DFT results

According to r2SCAN+rVV10, MnNiBe2P in P4/nmm has a calculated band gap of 0.0 eV.
At the HSE06 level, CuInF6 in P42nm shows a calculated least direct gap of 4.08 eV and a density of 4.51 g/cm³.
At the PBE level, trirutile zinc antimonate shows a volume of 12 Å³ per atom. As measured, it has a volume of 11.19 Å³/atom (diffraction).
At the r2SCAN level, NaLuHf2O4F4 in I-42m shows a volume of 12 Å³ per atom.